1. 1T-MoS2 (P-3m1): HSE06+D3(BJ) calculated band gap 0.00 eV
2. BaMn2In2 (I4/mmm): hybrid DFT (HSE06) (remark: doubtful: it includes the strain energy of another functional's geometry) formation energy -0.12 eV/atom
3. SrSn2Se3 (Immm), +2.4% uniaxial deformation along [010]: DFT (LDA) calculated smallest direct gap 0.793 eV
4. Pb2HgSe2Te (Cm): DFT (PBEsol) density 8.507 g/cm³, mean distance to the nearest neighbour 2.816 Å, lattice constant a 18.09 Å, lattice constant b 4.421 Å, lattice constant c 4.511 Å, β of the conventional cell 103.0 °
5. UCoGa5 (P4/mmm), +1% uniaxial deformation along [001]: DFT (PBEsol) calculated band gap 0.00 eV [lab value: unstrained UCoGa5 (P4/mmm): band gap 0 eV (a metal, no gap)]
6. C15H15N3O2 (P-1): HSE06+D3(BJ) (remark: doubtful) electron effective mass 4.53 m_e
7. GeI3F (Pnma), at 4.5 gigapascals: r²SCAN+rVV10 electron effective mass 0.58 m_e
8. Ta4Fe5Ge (P4/mmm): PBEsol+DMFT largest lasting moment of a d shell in the paramagnet 0.955 μB, largest instantaneous moment of a d shell 1.898 μB, mass enhancement of the quasiparticles 2.320
9. C4H15B11Br6Ge (P-1): HSE06+D3 (remark: doubtful) hole mass (harmonic mean over directions) 2.523 m_e
10. Ti5Ir3Ga2 (P3m1): PET-OMat-S (machine-learned potential) formation energy -0.35 eV/atom
11. CCl2OS (P2_1/c): vdW-DF2 volume 21.8 Å³/atom [lab value: volume 22.16 Å³/atom (130 K, diffraction)]
12. C7H7IO4 (P-1): HSE06+D3 calculated band gap 3.47 eV